C3H11MnNO8P2 (P-1): calculated and measured properties

Volume
- calculated, r2SCAN+U+rVV10: 8.66 Å³/atom
- experiment: 8.97 Å³/atom (293 K, diffraction)